crystal	space group	measured	functional	volume per atom [Å³ per atom]
LaB4	P4/mbm	volume = 11.21 Å³/atom (diffraction)	PBEsol	11.0